DFT results

- ordered AlP0.5As0.5 in P-3m1: PET-OMat-S (machine-learned potential) bulk modulus K 83 GPa
- SbAlAs2 in P3m1: TASK electron effective mass m* 0.31 m_0
- cadmium titanate (CdTiO3) in I4/mcm: r²SCANh calculated Eg (direct) 3.155 eV; vs observed: CdTiO3 (Pnma): band gap = 2.8 eV (powder, diffuse reflectance)
- Co5WTa2 in Pmmm, at a pressure of 12 GPa: DFT (r2SCAN) volume 12.0 Å3/atom
- SrGaSiH in P3m1, -1.2% biaxial strain in the (10-10) plane: MS2 volume 18.5 Å3/atom; vs observed: unstrained SrGaSiH (P3m1): volume = 19.00 Å³/atom (diffraction)
- ordered Zr0.5Ti0.5O2 in I-4m2: SG4 calculated band gap 2.24 eV; vs observed: Zr0.5Ti0.5O2 (alloy, Pbcn): band gap = 3.65 eV (diffuse reflectance at room temperature)
- ordered Sn0.5Ge0.5Se in C2/m, -1% [0001] uniaxial strain: DFT (r2SCAN) elastic strain energy 0.560 meV atom⁻¹, uniaxial stress σ (positive in tension) -0.660 GPa
- Pt2Sn2TiSe10 in C2/m: r²SCAN+D3(BJ) minimum first-shell distance around Ti 2.589 Å, d_max from Ti to its first coordination shell 2.595 Å
- Hf3Pt2S7Se3 in P3m1: PET-MAD-S 1.6+D3(BJ) (machine-learned potential) elastic constant C44 14.14 GPa, ν_VRH 0.221
- WFePb2O6 in Fm-3m: DFT (PBEsol) N(E) within ~0.2 eV of EF 0.229 states/eV per atom, spin polarisation of the electronic states near the Fermi level -100 %, largest single-site spin moment (m_max) 3.687 μ_B
- Cu2Ta in Immm: DFT-LDA calculated band gap 0.00 eV
- MgAu5Hg2 in I4/mmm: PET-MAD-S 1.6 (machine-learned potential) E_form -0.16 eV per atom
- PbSnHg2Se4 in R3m: DFT (r2SCAN) volume 25.9 Å3/atom
- MoNb2Ge2Si4 in C2, at a pressure of 6 GPa: DFT-LDA N(E) within ~0.2 eV of EF 0.339 states/eV per atom
- HfTiO4 in P4/nmm, on the lattice of HfZrO4: hybrid DFT (HSE06) calculated Eg (direct) 2.667 eV
- Mn2Ga2AlIn in Pmm2, Pmm2 order with 0% unlike pairs: DFT (PBEsol) volume 16.6 Å3/atom